AgCd2InS4 (Pmn2_1)
functional: GGA-PBEsol
volume: 24.3 Å³/atom

TiSiO4 (C2), +2% biaxial strain in the (001) plane
functional: rigid-ion Morse (force field)
volume: 20.5 Å³/atom

AgZr2 (Cmcm)
functional: EAM (force field)
remark: doubtful: it relaxed to a cell whose proportions differ from the given one's by over 8%
volume: 21.4 Å³/atom
experiment: AgZr2 (I4/mmm): volume 21.08 Å³/atom (diffraction)

Ga3LuO6 (Cm)
functional: MACE-MPA-0 (machine-learned potential)
volume: 12.0 Å³/atom

LaIn3 (Pm-3m)
functional: PET-OMAD-S (machine-learned potential)
volume: 26.0 Å³/atom

Sn2GeSiO8 (R3m)
functional: GGA-PBEsol
volume: 23.6 Å³/atom

LaVO3 (Pm-3m), at 2 GPa
functional: SCAN
volume: 11.7 Å³/atom
experiment: LaVO3 (Pm-3m) at ambient pressure: volume 11.96 Å³/atom (diffraction)

ordered Ge0.5Si0.5O2 (Cc)
functional: rigid-ion Morse (force field)
remark: doubtful: it relaxed to a cell whose proportions differ from the given one's by over 8%
volume: 20.6 Å³/atom

cubic YOF (F-43m)
functional: r²SCAN
volume: 13.0 Å³/atom
experiment: YOF (R-3m): volume 13.10 Å³/atom (diffraction)

Sn6GeC9 (R3m)
functional: GGA-PBE
volume: 15.3 Å³/atom

Zr4Hf3N7 (C2/m)
functional: GGA-PBEsol
volume: 11.6 Å³/atom

ordered Ga0.75Al0.25N (C2/m)
functional: GGA-PBEsol
volume: 9.1 Å³/atom